* ordered ZnS0.25Se0.75 in No. 26: Stillinger-Weber (force field) energy relative to the Pmn21 order 0.812 meV/atom
* LuHI2 in P63/mmc, on the lattice of LaHI2: rev-vdW-DF2+SOC mean electron mass 0.77 m_e
* V5Ge3 in No. 193, biaxially strained by -3% in the (0001) plane: DFT (r2SCAN) density of states within about 0.4 eV of the Fermi level 0.692 states/eV per atom, spin polarisation near the Fermi level 3.26 %, largest spin moment on one atom 0.906 μB, energy relative to the unstrained cell 35.92 meV/atom, mean in-plane stress, positive in tension -14.09 GPa
* VNb2TaO10 in No. 8: B3LYP computed smallest direct gap 2.866 eV
* RuNi3Al4 in P4/mmm: DFT (r2SCAN) elastic constant C33 255.1 GPa, elastic constant C44 133.8 GPa, Poisson's ratio (Hill average) 0.294, longitudinal speed of sound in a polycrystal 6.830 km/s, transverse speed of sound in a polycrystal 3.689 km/s, elastic Debye temperature 533.4 K
* C8H6F3NO in P-1, at 1.5 GPa: HSE06+D3(BJ) lowest optical phonon at the zone centre (negative if imaginary) 47.98 cm⁻¹
* Al4Pt9Cu3 in No. 38: EAM (force field) (remark: doubtful: it relaxed to a cell whose proportions differ from the given one's by over 8%) shear modulus (Hill average) 63.32 GPa, Young's modulus (Hill average) 173.3 GPa, Poisson's ratio (Hill average) 0.368, longitudinal speed of sound in a polycrystal 4.505 km/s, transverse speed of sound in a polycrystal 2.057 km/s, elastic Debye temperature 284.7 K
* UAs2O6 in No. 164: DD-RSH-CAM computed smallest direct gap 3.246 eV
* SnZnCa2 in No. 225: PET-OMat-S (machine-learned potential) bulk modulus 34 GPa
* Ti3La4O12 in No. 148, biaxially strained by -3% in the (11-20) plane, cell otherwise fixed: DFT (r2SCAN) computed band gap 3.28 eV; vs lab value: unstrained Ti3La4O12 (R-3): band gap = 3.95 eV (powder, diffuse reflectance onset)
* In2Ag2MgSr in No. 164, biaxially strained by +1% in the (0001) plane, cell otherwise fixed: hybrid DFT (HSE06) density of states within about 0.2 eV of the Fermi level 0.375 states/eV per atom, mean in-plane stress, positive in tension 1.363 GPa
* Co7Ti3 in No. 12, at a pressure of 10 GPa: hybrid DFT (HSE06) density of states within about 0.2 eV of the Fermi level 0.367 states/eV per atom